Simulation summary

1. orthorhombic PdBeGa2 (Cmcm): DFT-r2SCAN V/N 14 Å^3/atom
2. monoclinic NaLiCrO3 (Cc): r2SCAN+U V/N 11 Å^3/atom
3. rhombohedral Dy2S3 (R-3): DFT-r2SCAN V/N 26 Å^3/atom; vs experiment: Dy2S3 (Pnma): volume = 21.40 Å³/atom (diffraction)
4. hexagonal SrAlSi (P-6m2): DFT-PBE V/N 25 Å^3/atom
5. triclinic ThI3Cl (P-1): r2SCAN+rVV10 V/N 36 Å^3/atom
6. Ca5Hg3 (I4/mcm): DFT-PBE V/N 31 Å^3/atom; vs experiment: volume = 30.81 Å³/atom (diffraction)
7. monoclinic NbMo3O11 (Cm): DFT-r2SCAN V/N 14 Å^3/atom
8. orthorhombic EuRh2Sn (Cmcm): DFT-PBE V/N 20 Å^3/atom
9. LiB2C2 (Pnnm): DFT-r2SCAN V/N 9 Å^3/atom
10. orthorhombic HgWO4 (Pnc2): r2SCANh V/N 13 Å^3/atom; vs experiment: HgWO4 (C2/c): volume = 13.47 Å³/atom (295 K, diffraction)
11. hexagonal Li5CoN2 (P6/mmm): DFT-r2SCAN V/N 11 Å^3/atom
12. orthorhombic Er3Cu4Sn4 (Immm): DFT-PBE V/N 21 Å^3/atom